First-principles data

Within WC, BaTiO3 in Amm2 (+5.4% [001]/[010] shear strain) (remark: doubtful) is found to have a hole mass (harmonic mean over directions) of 1.188 m_e.

body-centered tetragonal BN was studied in TPSS, where its hole mass (harmonic mean over directions) equals 0.693 m_e.

AsSI in P-1 was studied in rVV10, where its hole mass (harmonic mean over directions) equals 0.787 m_e, its shear modulus (Hill average) equals 6.29 GPa, its Young's modulus (Hill average) equals 16.65 GPa and its Poisson's ratio (Hill average) equals 0.324.

Mg2HgCdSe4 in P3m1 was studied in PBEsol, where its hole mass (harmonic mean over directions) equals 0.219 m_e, its shear modulus (Hill average) equals 14.11 GPa, its Young's modulus (Hill average) equals 38.65 GPa, its elastic constant C11 equals 70.42 GPa and its elastic constant C12 equals 43.09 GPa.

Within LDA, In4Ga2Se5S in P3m1 is found to have a hole mass (harmonic mean over directions) of 0.156 m_e.

K2YBiS4 in P2/m was studied in r²SCAN (remark: doubtful), where its hole mass (harmonic mean over directions) equals 0.951 m_e.

HgMg3S4 in R3m was studied in PBEsol, where its hole mass (harmonic mean over directions) equals 0.421 m_e, its shear modulus (Hill average) equals 17.16 GPa, its Young's modulus (Hill average) equals 46.90 GPa, its elastic constant C11 equals 88.16 GPa and its elastic constant C12 equals 47.74 GPa.

C18H16N2O4 in P-1 was studied in r2SCAN+D3(BJ)-ATM (remark: doubtful), where its hole mass (harmonic mean over directions) equals 4.440 m_e.

Sc2CdS4 in Fd-3m was studied in r²SCAN, where its hole mass (harmonic mean over directions) equals 0.486 m_e.

Within MGGAC, CsPbCoH6 in Cm (remark: doubtful) is found to have a hole mass (harmonic mean over directions) of 2.798 m_e.

LiAs3O8 in C2/m (-1.5% biaxial strain in the (001) plane) was studied in r²SCAN (remark: doubtful), where its hole mass (harmonic mean over directions) equals 2.307 m_e.

Within r2SCAN+D3(BJ), delta-GaSe in P63mc (+1.5% [1-100]/[11-20] shear strain) is found to have a hole mass (harmonic mean over directions) of 0.309 m_e, an energy relative to the unstrained cell of 0.688 meV/atom and a shear stress of 0.588 GPa. Experiment gives GaSe (P63mc) a hole mass of 1.33 m_e (film, 2 layers, in the basal plane, room-temperature ARPES).

ilmenite-type MgGeO3 in R-3 (-1% uniaxial strain along [0001]) was studied in r2SCAN+rVV10, where its hole mass (harmonic mean over directions) equals 2.091 m_e.

Within r²SCAN, Sn3As4 in P-43m (under 2 GPa pressure) is found to have a hole mass (harmonic mean over directions) of 0.362 m_e.

GeAsSe in Pnna (+1.5% biaxial strain in the (001) plane) was studied in r2SCAN+D3(BJ) (remark: doubtful), where its hole mass (harmonic mean over directions) equals 0.670 m_e.

Within r2SCAN+D3(BJ), F in R-3m (under 2 GPa pressure) (remark: doubtful: two programs disagree under rVV10) is found to have a hole mass (harmonic mean over directions) of 3.342 m_e.

Cs2CuAuCl2Br4 in I4/mmm (uniaxial strain ∥ [100]: -2%) was studied in r²SCAN (remark: doubtful), where its hole mass (harmonic mean over directions) equals 0.305 m_e.

Within r2SCAN+D3(BJ)-ATM, C16H4Br4N4 in P-1 (remark: doubtful) is found to have a hole mass (harmonic mean over directions) of 1.031 m_e.

Within r²SCAN, MgMnTeO6 in P312 (remark: not the ground state) is found to have a hole mass (harmonic mean over directions) of 2.795 m_e, a shear modulus (Hill average) of 80.06 GPa, a Young's modulus (Hill average) of 201.4 GPa, an elastic constant C11 of 326.8 GPa, an elastic constant C12 of 119.8 GPa and an elastic constant C13 of 66.15 GPa.

Within GFN1-xTB (tight binding), 6H-SiC is found to have a hole mass (harmonic mean over directions) of 0.886 m_e. As measured, it has a hole mass of 1 m_e (6H, single overall value).

Within PBEsol, Tl2SCl4Br2 in I4/mmm (at the lattice parameters of Cs2SCl4Br2) is found to have a hole mass (harmonic mean over directions) of 1.925 m_e.

KTlBr2 in R-3m was studied in N12, where its hole mass (harmonic mean over directions) equals 1.181 m_e, its shear modulus (Hill average) equals 7.27 GPa, its Young's modulus (Hill average) equals 18.82 GPa, its elastic constant C11 equals 24.27 GPa and its elastic constant C12 equals 9.27 GPa.

C8H32N4O16P4 in I-4 (under 2 GPa pressure) was studied in r²SCAN (remark: doubtful), where its hole mass (harmonic mean over directions) equals 6.879 m_e.

YLuGe2O7 in C2 was studied in r²SCAN (remark: doubtful), where its hole mass (harmonic mean over directions) equals 2.265 m_e.

Within r²SCAN, Pb5CdSe3Te3 in P3m1 (-1.5% (11-20) biaxial strain) is found to have a hole mass (harmonic mean over directions) of 0.216 m_e, an energy relative to the unstrained cell of 3.233 meV/atom and a mean in-plane stress, positive in tension of -1.128 GPa.

Within SCAN, As2S2Se in R-3m is found to have a hole mass (harmonic mean over directions) of 0.464 m_e.

ZnAlPSe in R3m was studied in optPBE-vdW, where its hole mass (harmonic mean over directions) equals 0.315 m_e, its shear modulus (Hill average) equals 36.79 GPa, its Young's modulus (Hill average) equals 93.45 GPa, its elastic constant C11 equals 124.5 GPa and its elastic constant C12 equals 42.96 GPa.

MgS in P63mc was studied in LDA, where its hole mass (harmonic mean over directions) equals 0.664 m_e.

Within MS0, La2As4O8BrCl in I4/mmm is found to have a hole mass (harmonic mean over directions) of 0.980 m_e.

Within r²SCAN, Mg2Cd5S7 in R3m is found to have a hole mass (harmonic mean over directions) of 0.537 m_e.

Within vdW-DF2, SrZnO2 in R-3m (+2% biaxial strain in the (10-10) plane, other dimensions held) is found to have a hole mass (harmonic mean over directions) of 1.504 m_e, an energy relative to the unstrained cell of 8.310 meV/atom and a mean in-plane stress, positive in tension of 3.173 GPa.

Within PBEsol, NaCuI6 in P-1 is found to have a hole mass (harmonic mean over directions) of 0.918 m_e, a shear modulus (Hill average) of 4.58 GPa, a Young's modulus (Hill average) of 11.62 GPa, a Poisson's ratio (Hill average) of 0.269 and a longitudinal speed of sound in a polycrystal of 1.792 km/s.